DFT results

DFT (r2SCAN) predicts that Rb2CuP in Pnma has a formation energy of -0.35 eV/atom.
DFT (r2SCAN) predicts that CaTcSiO5 in C2/c has a formation energy of -2.67 eV/atom.
vdW-DF-cx predicts that LiAg₃Ti₂O₆ in C2/m has a volumetric mass density of 6.00 g cm⁻³ and a formation energy ΔE_cp relative to the most competing phases of -34 meV per atom.
r2SCAN+rVV10 predicts that Lu₂SnS₄ in Pnma has a theoretical electronic band gap of 1.73 eV.
hybrid DFT (HSE06) gives Ag₂CuTaS₄ in P-42m a theoretical electronic band gap of 2.80 eV.
r2SCAN+rVV10 predicts that Nb₅Pb₂Te₂ in I4/mmm has a bulk modulus K of 57 GPa.
r2SCAN+rVV10 gives AlB2-type manganese diboride a G-modulus of 169 GPa and an elastic modulus of 396 GPa.
DFT (r2SCAN) gives the (331) face of NiRuP in F-43m (treated as non-magnetic) a surface energy γ of 2.00 J m⁻².
DFT (r2SCAN) gives TaWMoRe in F-43m a G-modulus of 138 GPa and an elastic modulus of 357 GPa.
r2SCAN+rVV10 predicts that ordered BeSe₀.₂₅S₀.₇₅ in P-43m has an average volume per atom of 15.0 Å^3/atom.
r2SCAN+rVV10 predicts that a neutral Se vacancy in Sr₃PbSe₄ in Pm-3m has a ΔM_tot per vacancy of 0.00 μ_B.
r2SCAN+rVV10 predicts that the (100) face of Ba₄Sb₂Te in Pnma (remark: perhaps lowered by a distortion) has a surface energy γ of 0.48 J m⁻².
DFT (PBEsol) predicts that the (111) face of PdSn₂ in Fm-3m has a work function Φ of 4.19 eV.
DFT (r2SCAN) gives YMgAlGeO₆ in P2₁/c a G-modulus of 68 GPa and an elastic modulus of 172 GPa.
DFT (r2SCAN) gives AgInGeS₄ in Pna2₁ a magnetization M of 0.00 μ_B/atom.
DFT (r2SCAN) predicts that the (112) face of KTaTeO₆ in Imma has a surface energy γ of 1.18 J m⁻².
DFT (r2SCAN) gives rock-salt magnesia a r2SCAN high-frequency relative permittivity of 3.00. Measurements on it find an electronic permittivity of 2.95 (rocksalt, single crystal, 295 K, infrared reflectance).
hybrid DFT (HSE06) gives Lu₁₅TaW₇TcO₄₈ in P1 a theoretical electronic band gap of 3.09 eV.
DFT (r2SCAN) predicts that RhSbSe in P2₁3 has a r2SCAN high-frequency relative permittivity of 19.69.
DFT (r2SCAN) predicts that the (310) surface of Cr in Im-3m has a surface energy γ of 2.67 J m⁻². When Cr (bcc, Im-3m) is measured, the mean surface energy is 2.2 J/m².
DFT (r2SCAN) predicts that Ti₄Ge₂N₃ in R-3m has a magnetization M of 0.00 μ_B/atom.
DFT (r2SCAN) gives lutetium tungstate in Ia-3d a volumetric mass density of 5.82 g cm⁻³ and an energy of cohesion of 6.71 eV/atom.
r2SCANh gives Al7TiV7BO28 in P1 a volumetric mass density of 3.60 g cm⁻³ and a formation energy ΔE_cp relative to the most competing phases of 94 meV per atom.
DFT (r2SCAN) predicts that ZrCoAs in Pnma has a bulk modulus K of 168 GPa.